First-principles data

Q: What does MEAM (force field) give for 4H-CSi (P63mc symmetry prior to optimization)?
A: The volume per atom is 10.4 Å^3/atom.
Measurements on CSi (R3m) find a volume of 10.33 Å³/atom (diffraction).

Task: estimate the DFT-PBE result for O2Zr (No. 137) (+1.5% (001) biaxial strain).
Answer: strain energy per atom 7.949 meV atom⁻¹ and average in-plane stress (tensile positive) 7.519 GPa

Task: estimate the DFT (r2SCAN) result for HfNbO8Ta2 (No. 44) (+1.6% (100) biaxial strain).
Answer: longest Nb–neighbour distance in the first coordination sphere 2.230 Å and strain component in the direction normal to (100) -0.907 %

Q: What does HSE06+D3(BJ)-ATM give for a sheet of InS (+1.6% uniaxial strain in its plane, at right angles to a shortest lattice vector)?
A: The calculated electronic band gap is 2.73 eV.

Q: What does PET-MAD-S 1.6 (machine-learned potential) give for GeO3Zn ilmenite?
A: The G_Hill is 64.56 GPa, the VRH-averaged elastic modulus E is 174.1 GPa, the single-crystal elastic constant C11 is 376.2 GPa, the single-crystal elastic constant C12 is 163.2 GPa, the single-crystal elastic constant C13 is 99.21 GPa and the single-crystal elastic constant C33 is 282.1 GPa.

Task: estimate the GW (G0W0@LDA) result for BaO3Ti (No. 38).
Answer: calculated smallest direct gap 4.170 eV
In experiments on BaO3Ti (tetragonal, P4mm), the smallest direct gap is 3.13 eV (single crystal, 298 K, from k^2 extrapolation, optical absorption edge).

Q: What does HSE06@PBE give for KNbO3 (R-3)?
A: The calculated electronic band gap is 6.00 eV.

Q: What does DFT-PBE give for α-alane (AlH3)?
A: The ρ is 1.457 g/cc, the average nearest-neighbor distance ⟨dNN⟩ is 1.723 Å, the lattice parameter a is 4.475 Å, the c lattice constant is 11.83 Å and the ⟨dNN⟩ (Al site, 6-fold coordination) is 1.723 Å.
As measured, it has a density of 1.477 g/cm³ (α) and a = 4.449, c = 11.804 Å (powder).